{"formula": "cubic HfIrCo4", "sg": "F-43m", "xc": "TM", "net spin moment [μ_B/atom]": 1.1}
{"formula": "tetragonal SrLaCo2N2", "sg": "P-4m2", "xc": "DFT-HSE06", "remark": "doubtful: a missing or small moment may come from starting with too little spin, or none", "average volume per atom [A^3/atom]": 16}
{"formula": "cubic barium hexafluorosilicate", "sg": "Fm-3m", "xc": "DFT-HSE06", "calculated minimum direct band gap [eV]": 9.068}
{"formula": "chalcopyrite ZnSiP2", "sg": "I-42d", "case": "+0.5% biaxial strain in the (001) plane", "experiment": "unstrained ZnSiP2 (I-42d): hole mobility 25 cm²/(V s) (295 K)", "xc": "PBEsol on HSE06 bands + SOC", "remark": "doubtful", "one-third of the trace of the hole mobility tensor at room temperature [cm² V⁻¹ s⁻¹]": 453.4, "in-plane averaged hole mobility μ_h (strained plane, T = 300 K) [cm² V⁻¹ s⁻¹]": 401.6, "out-of-plane hole mobility at room temperature (normal to the strain plane) [cm² V⁻¹ s⁻¹]": 556.8}
{"formula": "orthorhombic NaLi2VS2Se2", "sg": "Cmm2", "xc": "vdW-DF2", "electron band mass [m_0]": 2.11}
{"formula": "tetragonal Sc2RhNi", "sg": "P4/mmm", "xc": "DFT-PBEsol", "average volume per atom [A^3/atom]": 16}
{"formula": "trigonal Zn2Hg2SSe3", "sg": "P3m1", "xc": "MACE-MPA-0 (machine-learned potential)", "bulk modulus B_0 [GPa]": 49}
{"formula": "tetragonal SrZnCl4", "sg": "I41/a", "xc": "optB88-vdW", "formation energy per atom [eV atom⁻¹]": -2.1}
{"formula": "hexagonal CuAg", "sg": "P6/mmm", "xc": "r2SCAN+D3(BJ)-ATM", "formation energy per atom [eV atom⁻¹]": 0.3}
{"formula": "tetragonal TaRu5Si4", "sg": "P4/mmm", "xc": "GAM", "remark": "without LO-TO splitting", "highest-frequency Γ mode without LO–TO splitting [cm⁻¹]": 479}
{"formula": "monoclinic BeIn2SnAs2P2", "sg": "C2", "case": "at 3 GPa", "xc": "HISS+SOC", "calculated band gap [eV]": 1.8}
{"formula": "trigonal CaScCu2Ga2", "sg": "P-3m1", "xc": "DFT-HSE06", "remark": "without LO-TO splitting", "highest-frequency Γ mode without LO–TO splitting [cm⁻¹]": 244}
{"formula": "cubic rubidium hexafluoroplatinate(IV)", "sg": "Fm-3m", "xc": "DFT-HSE06", "calculated minimum direct band gap [eV]": 5.023}
{"formula": "tetragonal Pt5InAs", "sg": "P4/mmm", "xc": "TM", "formation energy per atom [eV atom⁻¹]": -0.4}
{"formula": "monoclinic ordered SnSe1.5S0.5", "sg": "C2", "xc": "PET-OMat-S+D3(BJ) (machine-learned potential)", "remark": "doubtful: it relaxed to a cell whose proportions differ from the given one's by over 8%", "polycrystalline shear wave velocity [km/s]": 1.628, "Debye temperature from elastic constants [K]": 175.1}
{"formula": "orthorhombic ordered ZnS0.25Te0.75", "sg": "Pmm2", "xc": "DFT-HSE06", "calculated band gap [eV]": 1.9}